Calculated properties

1. AlB3N4 (Pmm2): HSEsol computed electronic band gap 3.85 eV
2. AlSb (P63/mmc): PET-MAD-S 1.6 (machine-learned potential) atomic volume 23.4 Å³ per atom; vs measured: AlSb (F-43m): volume = 28.86 Å³/atom (diffraction)